Calculated properties

formula & symmetry & case & method & remark & result & lab value \\
\hline
Ge₂Si₄C & Cm & Ga substituting for Ge (Ga_Ge) (next to 2 Ge and 2 Si), 8.33% Ga substitution & LDA & - & density of states within about 0.4 eV of the Fermi level 0.083 states/eV per atom & - \\
wurtzite GaSb & P63mc & (11-20) surface, 4.3 Å film & PBEsol & - & electron affinity 3.9 eV & GaSb (cubic, F-43m): electron affinity = 4.06 eV (300 K) \\
(110)-oriented 3C-SiC surface & F4̄3m & 6.2 Å thick hydrogen-passivated film & HSE06@PBE & - & theoretical band gap 3.4 eV & bulk SiC (cubic 3C zincblende, F-43m): band gap = 2.4 eV \\
Sn₂Zn₂As₃P & C2 & - & optB86b-vdW & doubtful: it includes the strain energy of another functional's geometry & formation energy -0.2 eV per atom & - \\